| Crystal | Space group | System | Functional | Remark | Result | expt. |
|---|---|---|---|---|---|---|
| ZrRb2F6 | P-3m1, trigonal | - | PET-MAD-S 1.6 (machine-learned potential) | - | volume 17.2 Å³/atom | volume 17.60 Å³/atom (diffraction) |
| AlGaN2 | Pmc2_1, orthorhombic | neutral N monovacancy (site 1 of 2), 32-atom cell, chemical potentials of the pure elements | DFT (PBE) | - | defect formation energy 4.58 eV | - |
| Si-I | - | neutral Si self-interstitial, cell size N_atoms = 54 | RPBE | - | theoretical widest gap near the Fermi level 0.606 eV; theoretical gap between filled and empty levels 0.000 eV | undoped Si (Fd-3m): band gap 1.1 eV (bulk) |
| Sn2HfSe6 | C2/m, monoclinic | freestanding sheet, 1-layer-thick film | optB88-vdW | - | electron affinity 5.95 eV | - |
| GeHfSiO6 | P2, monoclinic | - | DFT (PBEsol) | - | density 3.844 g/cm³; mean distance to the nearest neighbour 1.695 Å; lattice constant a 5.327 Å; lattice constant b 6.098 Å; lattice constant c 5.615 Å; β of the conventional cell 117.3 ° | - |
| CdHgSSe | R3m | (11-20) surface, 8.4 Å film | HSEsol | - | electron affinity 4.28 eV | - |
| FeWCoNi | Cmme | - | EAM (force field) | doubtful: it relaxed to a cell whose proportions differ from the given one's by over 8% | shear modulus (Hill average) 47.28 GPa; Young's modulus (Hill average) 130.8 GPa; highest zone-centre vibration of the computed cell 305.7 cm⁻¹ | - |
| TiSrO3 | R3m, rhombohedral | - | hybrid DFT (HSE06) | - | theoretical band gap 3.43 eV | TiSrO3 (Pm-3m): band gap 3.2 eV (powder, photoelectrochemical photocurrent spectrum) |